- Mo1 S4 W1 (Pm, No. 6), +1% (001) biaxial strain: GFN1-xTB (tight binding) mean atomic volume 17 A^3/atom
- Br3 Cl3 Ru2 (Amm2, No. 38), under uniaxial strain of +1% in the [100] direction: vdW-DF-C09 calculated band gap Eg 0.0 eV
- HfZr2CrN4 (P4mm): DFT (PBE) (remark: not the ground state) net magnetic moment μ 0.4 Bohr magnetons per atom
- α-Bi2SeO5, under uniaxial strain of +1.5% in the [001] direction: SevenNet-l3i5+D3(BJ) (machine-learned potential) mean atomic volume 16 A^3/atom [experimental value: unstrained Bi2SeO5 (Aem2): volume 15.91 Å³/atom (293 K, diffraction)]
- Hf3 V2 (P3m1, No. 156): MACE-MPA-0 (machine-learned potential) E_f 0.2 eV/atom
- C, sheet, +2% uniaxial strain in its plane, at right angles to a shortest lattice vector: LCBOP (force field) E(ε) − E(0) 9.882 meV atom⁻¹, uniaxial stress (tension positive) 5.959 N/m
- MoRuSe2Te2 (P2/m): PET-OMat-S (machine-learned potential) mean atomic volume 22 A^3/atom
- Ba2 O9 Sr1 Ti3 (Amm2, No. 38): SevenNet-l3i5 (machine-learned potential) mean atomic volume 13 A^3/atom